First-principles data

Q: What does LDA give for W2ReO9 in Cmmm (+1.5% uniaxial strain along [100])?
A: The energy relative to the unstrained cell is 2.088 meV/atom and the uniaxial stress, positive in tension is 3.397 GPa.

Task: estimate the HSE06@PBE result for GeSi2O6 in C2 (+1% (001) biaxial strain).
Answer: theoretical smallest direct gap 6.846 eV

Task: estimate the optB88-vdW result for MoAu7 in Fm-3m (remark: doubtful: the run may have ended in a false, metastable or unconverged electronic or spin state).
Answer: net magnetic moment 0.00 μB per atom

Q: What does SevenNet-l3i5 (machine-learned potential) give for Ru3CoNi4 in P2/m?
A: The formation energy is 0.13 eV per atom.

Task: estimate the rigid-ion Morse (force field) result for Ni3MgO4 in Pm-3n.
Answer: lowest optical phonon at the zone centre (negative if imaginary) -282.6 cm⁻¹

Task: estimate the GGA-PBEsol result for Al2B3N5 in R3m (+1.5% uniaxial strain parallel to [0001]).
Answer: volume 7.8 Å³ per atom

Task: estimate the PBE+D3(BJ) result for P-AuBr.
Answer: hole mass (harmonic mean over directions) 0.691 m_e

Q: What does r²SCAN+rVV10 give for WMoTe4 in P-6m2 (remark: doubtful)?
A: The hole mass (harmonic mean over directions) is 1.283 m_e.

Q: What does GGA-PBEsol give for Fe3Ni2 in C2/m (-2.4% (100) biaxial strain)?
A: The density of states within about 0.2 eV of the Fermi level is 1.136 states/eV per atom, the largest spin moment on one atom is 2.447 μB and the mean in-plane stress, positive in tension is -4.867 GPa.
As measured, unstrained Fe0.6Ni0.4 (alloy, Fm-3m) has an ordered moment of 2.44 μB (polycrystal, for Fe, 298 K, disordered, neutron scattering).

Task: estimate the HSE result for AlB3As4 in P-43m (-1.5% (001) biaxial strain) (remark: doubtful: it includes the strain energy of another functional's geometry).
Answer: energy relative to the unstrained cell 9.022 meV/atom

Task: estimate the rev-vdW-DF2 result for ordered NbW0.5Mo0.5S4 in Pmm2.
Answer: density 5.377 g/cm³, mean distance to the nearest neighbour 2.427 Å, lattice constant a 3.252 Å, lattice constant b 12.16 Å, lattice constant c 5.641 Å and mean distance from the S site to its 3 nearest neighbours 2.442 Å

Q: What does GGA-PBE give for PbSi5 in P3m1 (-2.4% uniaxial strain along [0001])?
A: The theoretical band gap is 0.00 eV.

Q: What does WC give for ordered Ba0.5Sr0.5WO4 in I-4 ((001) plane strained biaxially by +2.25%, remaining dimensions unchanged)?
A: The theoretical smallest direct gap is 4.471 eV.

Q: What does rev-vdW-DF2 give for PtPdSe4 in P21/c ((001) plane strained biaxially by +3%, remaining dimensions unchanged)?
A: The mean in-plane stress, positive in tension is 5.109 GPa.

Q: What does LAK give for Ti2CGe MAX phase in P63/mmc (-2.25% uniaxial strain parallel to [0001])?
A: The theoretical band gap is 0.00 eV.
Experimentally, unstrained Ti2CGe (P63/mmc) has a band gap of 0 eV (a metal, no gap).

Task: estimate the PET-OMat-S (machine-learned potential) result for In4Al3P3As4 in R3m (-1% (0001) biaxial strain).
Answer: volume 25.2 Å³ per atom

Task: estimate the GGA-PBEsol result for Lu2FeCoC2 in Pmmm ((100) plane strained biaxially by +2.4%, remaining dimensions unchanged) (remark: doubtful).
Answer: energy relative to the unstrained cell 18.42 meV/atom

Task: estimate the HSE06@PBE result for Li3N in P6/mmm (+1% uniaxial strain along [0001]).
Answer: theoretical smallest direct gap 2.233 eV

Q: What does r²SCAN give for PtCu4 in R-3m (+1.5% (0001) biaxial strain) (remark: doubtful)?
A: The energy relative to the unstrained cell is 5.775 meV/atom.

Task: estimate the GGA-PBE result for siegenite (CoNi2S4) (+1% (100) biaxial strain).
Answer: density 4.825 g/cm³, mean distance to the nearest neighbour 2.189 Å, shortest distance from Co to its first shell of neighbours 2.144 Å, longest distance from Co to its first shell of neighbours 2.150 Å and strain normal to the (100) plane -0.947 %

Task: estimate the GGA-PBE result for BaSrTiSnO6 in Pmmm (at 5 GPa).
Answer: longest distance from O to its first shell of neighbours 2.062 Å and change in volume -3.029 %

Q: What does GGA-PBEsol give for ordered Si1.5Ge1.5N4 in P-6?
A: The theoretical band gap is 3.19 eV.

Q: What does HSE06@PBE give for SrAl6HfO12 in C2 (+0.75% (001) biaxial strain)?
A: The theoretical band gap is 5.14 eV.

Q: What does LDA give for ordered InSbSe0.5Te2.5 in Cm (remark: doubtful)?
A: The density of states within about 0.2 eV of the Fermi level is 0.181 states/eV per atom.